Simulation summary

SnSSe (Cm), -2% uniaxial strain along [010]; HSE06@PBE; calculated band gap 1.13 eV; vs experimental value: SnSSe (alloy, P-3m1): band gap 1.59 eV (nanostructure, diffuse reflectance)
InGaAlP3 (Imm2), on the lattice of InGaAlAs3; PBEsol; calculated band gap 0.81 eV
PbCdSSe (R3m, #160); PBE; calculated band gap 0.59 eV
TiCu3O4 (P2/m, #10), at a pressure of 4.5 GPa; HSE06; calculated band gap 1.96 eV; vs experimental value: TiCu3O4 (phase not stated) at ambient pressure: optical gap 2.15 eV ((Ahν)^1/2 plot, UV-Vis DRS Tauc plot)
MgZnSc4O8 (F-43m); PBEsol; calculated band gap 3.54 eV
Ga2AlAs3 (Cm, #8), ordering with Cm symmetry, 50% of pairs unlike; HSE06@PBE; calculated band gap 1.56 eV
InAsAlN3 (P2_1, #4); r2SCAN; calculated band gap 1.57 eV
KLiTa2O6 (R3, #146); HSE06@PBE; calculated band gap 4.67 eV
TiTaC2 (R-3m, #166), in the ZrTaC2 lattice; PBEsol; calculated band gap 0.00 eV
CdZn2Te3 (P3m1, #156); HSE06@PBE; calculated band gap 1.84 eV
In2Ga2SSe3 (P3m1, #156), [11-20] axis strained uniaxially by -2%; PBEsol+D3; calculated band gap 0.51 eV
GeSi3 (P3m1), +2.4% biaxial strain in the (0001) plane; PBE0 (remark: doubtful: the step to a band edge, which was taken from another method's bands, may not hold here); calculated band gap 1.59 eV